formula	space group	case	method	remark	result	experiment
Cu2ZnPtO4	Cmmm, #65	-	r2SCAN+U	-	B_0 168 GPa	-
Mg14GeO13	R-3m, #166	-	DFT (r2SCAN)	-	optical transmission window width above the lowest-energy plasmon 0.12 eV; width of the hyperbolic energy window 1.32 eV; chroma C* 37; CIELAB lightness 53; a* (CIE 1976 L*a*b*) -2; yellowness (b*) 37	-
MnPt3O8	P2/m, #10	-	hybrid DFT (HSE06)	-	calculated VBM–CBM gap 1.04 eV	-
ReB3 (rhenium triboride)	P63/mmc, #194	(10-10) facet	DFT (r2SCAN)	-	work function Φ 5.11 eV	-
(NF3)(CF4)	R3m, #160	-	r2SCAN+rVV10	-	density ρ 2.12 g/cm³; E_compound − E_competing phases 13 meV/atom; crystal binding energy relative to isolated atoms 3.42 eV/atom	-
chalcopyrite BeSnAs2	-	temperature: 600, bands: hse06, carriers: electrons, doping: 19	phonons at Γ and the response to a field (r2SCAN+rVV10)	-	static dielectric constant used in AMSET 13.2; effective POP energy 28 meV	-
LiVF6	R-3, #148	-	DFT (r2SCAN)	-	magnetic moment 0.00 μ_B/atom	-
KBaBi	F-43m, #216	(111) facet	DFT (r2SCAN)	may be polar	surface energy per unit area 0.30 J m-2	-
Lu2Ge3O9	P213, #198	compare: mixture	RPBE	-	GGA-RPBE atomic volume 16.22 A^3/atom; ΔE_f (RPBE) -2.194 eV/atom	-
scheelite-type strontium molybdate(VI)	I41/a, #88	-	DFT (r2SCAN)	-	shear modulus μ 35.6 GPa; tensile modulus 92 GPa	shear modulus 33.4 GPa (Hill average from single-crystal elastic constants, ultrasonic pulse), Young's modulus 87 GPa
Mg3Sb2	P-3m1	temperature: 300	Boltzmann equation in the hybrid HSE06	-	direction-averaged lattice thermal conductivity κ_lat at 300 K from the HSE06 phonon BTE 1.37 W/mK; lattice thermal conductivity along the least conductive direction at 300 K (BTE, HSE06) 1.34 W/mK; max-to-min anisotropy ratio of the phonon thermal conductivity at 300 K from HSE06 BTE calculations 1.06; average phonon linewidth as a percentage of frequency at 300 K from a BTE calculation at the HSE06 level 7.81 %; ratio of coherences' conductivity κ_C to total lattice thermal conductivity at 300 K (Boltzmann equation, HSE06) 11.60 %	thermal conductivity 1.4 W/(m K) (300 K, lattice part, p-type, approximate)
TbCu2Ge2	I4/mmm, #139	-	DFT (r2SCAN)	-	mean atomic volume 16.7 A^3/atom	-
NbV2	Fd-3m, #227	-	revTPSS	-	density ρ 7.24 g/cm³; N(E_F) 1.82 per eV per atom	-
half-Heusler LiCaP	-	-	DFT (r2SCAN)	-	density ρ 1.90 g/cm³; E_compound − E_competing phases 90 meV/atom; crystal binding energy relative to isolated atoms 3.46 eV/atom	-
Li2TiMoO6	R3	-	r2SCAN+U	-	mean atomic volume 10.0 A^3/atom	-
TlGa3Al4I16	P2, #3	-	HSEsol	-	ΔE_f -0.67 eV/atom	-
zircon-type hafnium(IV) silicate	-	temperature: 300, grain: 20	hybrid DFT (HSE06)	-	lattice thermal conductivity along the c axis at 300 K (BTE, HSE06) 22.24 W/mK	thermal conductivity 13.3 W/(m K) (polycrystal, 97.6% dense, 303 K, laser flash and hot disk)
LaMnGeO5	Pbam, #55	-	r2SCAN+U	-	ΔE_f -2.63 eV/atom	-
Rb2BiSbF8	P21, #4	-	DFT (r2SCAN)	-	density ρ 5.31 g/cm³; E_compound − E_competing phases 27 meV/atom; crystal binding energy relative to isolated atoms 3.85 eV/atom	-
Li3GeSb3Te7	R3m, #160	-	DFT (r2SCAN)	-	B_0 34 GPa	-
Li2ThAs2	P-3m1, #164	-	DFT (r2SCAN)	-	B_0 55 GPa	-
rhombohedral GeSe	R3m	-	HSE06 with spin-orbit coupling where it matters, averaged at 300 K	-	direction-averaged hole mass from HSE06 0.25 m_e	-
Ge4Te3Se	R3m, #160	-	r2SCAN+rVV10	-	ΔE_f -0.07 eV/atom	-
La2SiO5 (lanthanum monosilicate)	P21/c, #14	-	DFT (PBEsol)	-	density ρ 5.55 g/cm³; E_compound − E_competing phases -33 meV/atom	-
ZnBeSe2	I-42d, #122	-	r2SCAN+rVV10	-	density ρ 4.92 g/cm³; E_compound − E_competing phases 8 meV/atom; crystal binding energy relative to isolated atoms 3.61 eV/atom	-
Ta2In2CS2	R-3m, #166	-	DFT (r2SCAN)	-	plasma frequency ω_p along a 6.85 eV; unscreened plasma frequency along b 6.85 eV; ω_p (E ∥ c) 2.57 eV; average plasma frequency parallel to the layers calculated with r2SCAN 6.85 eV	-
RhSbAs	P21/c	-	DFT (r2SCAN)	-	B_0 131 GPa	-
Li3SnGe2	Cmmm, #65	(111) facet	r2SCAN+rVV10	-	surface energy per unit area 0.67 J m-2	-
CuCdPtTiO6	P2221	-	r2SCAN+rVV10	-	density ρ 7.69 g/cm³; E_compound − E_competing phases 22 meV/atom; crystal binding energy relative to isolated atoms 5.02 eV/atom	-
hexagonal WC	P-6m2	-	DFT (PBEsol)	-	B_0 410 GPa	bulk modulus 384 GPa (WC type)
SmBiAl2O6	Pmn21, #31	temperature: 300	Boltzmann equation in PET-OMat, on a structure that the potential relaxed and DFT didn't	-	directionally averaged lattice contribution to the thermal conductivity at 300 K (MLFF + BTE) 3.04 W/mK; largest eigenvalue of the κ_l tensor at 300 K (MLIP + BTE) 3.51 W/mK; lattice thermal conductivity along the least conductive direction at 300 K (BTE, machine-learned potential) 2.47 W/mK; κ_ph anisotropy ratio (max/min, 300 K, MLFF + BTE) 1.43; κ_L,avg (300 K, isotopically pure, BTE, MLIP) 3.05 W/mK; MLIP-BTE average phonon linewidth normalized by frequency at 300 K 3.11 %	-
Na4NbO4	P2/c, #13	-	DFT (r2SCAN)	-	difference in %R between polarizations (λ = 633 nm) 10 points; imaginary part of the interband dielectric function averaged over 800–2500 nm 1.8; mean absorption cross section per unit volume of a small sphere in water at wavelengths from 700 to 1350 nm 27.0 μm² per μm³; mean absorption cross section per unit volume of a small sphere in water at wavelengths from 400 to 700 nm 3.4 μm² per μm³	-